First-principles data

Within DFT (r2SCAN), NbAs [I41md, no. 109] is found to have a C44 of 91.70 GPa, a Poisson's ratio (Voigt–Reuss–Hill average) of 0.265, an aggregate compressional wave velocity V_P of 6.150 km s⁻¹, a transverse elastic wave velocity in the polycrystal of 3.479 km s⁻¹ and a Debye temperature from elastic constants of 443.1 K. When NbAs (I41md) is measured, the Debye temperature is 450 K (Weyl semimetal phase, single crystal, calorimetric, thermal relaxation calorimetry).
Within PET-OMAD-S+D3(BJ) (machine-learned potential), ordered Hg0.25Zn0.75S0.25Te0.75 [R3m, no. 160] is found to have a C44 of 16.42 GPa, a Poisson's ratio (Voigt–Reuss–Hill average) of 0.342, an aggregate compressional wave velocity V_P of 3.546 km s⁻¹, a transverse elastic wave velocity in the polycrystal of 1.738 km s⁻¹ and a Debye temperature from elastic constants of 195.6 K.
GaGe2Bi [I-42d, no. 122] was studied in PET-OMat-S (machine-learned potential), where its C44 equals 31.78 GPa, its Poisson's ratio (Voigt–Reuss–Hill average) equals 0.252, its aggregate compressional wave velocity V_P equals 3.471 km s⁻¹, its transverse elastic wave velocity in the polycrystal equals 2.000 km s⁻¹ and its Debye temperature from elastic constants equals 215.7 K.
Ir2CuAl6 [P-3m1, no. 164] was studied in PET-OMAD-S (machine-learned potential), where its C44 equals 37.14 GPa, its Poisson's ratio (Voigt–Reuss–Hill average) equals 0.343, its aggregate compressional wave velocity V_P equals 4.890 km s⁻¹, its transverse elastic wave velocity in the polycrystal equals 2.391 km s⁻¹ and its Debye temperature from elastic constants equals 314.6 K.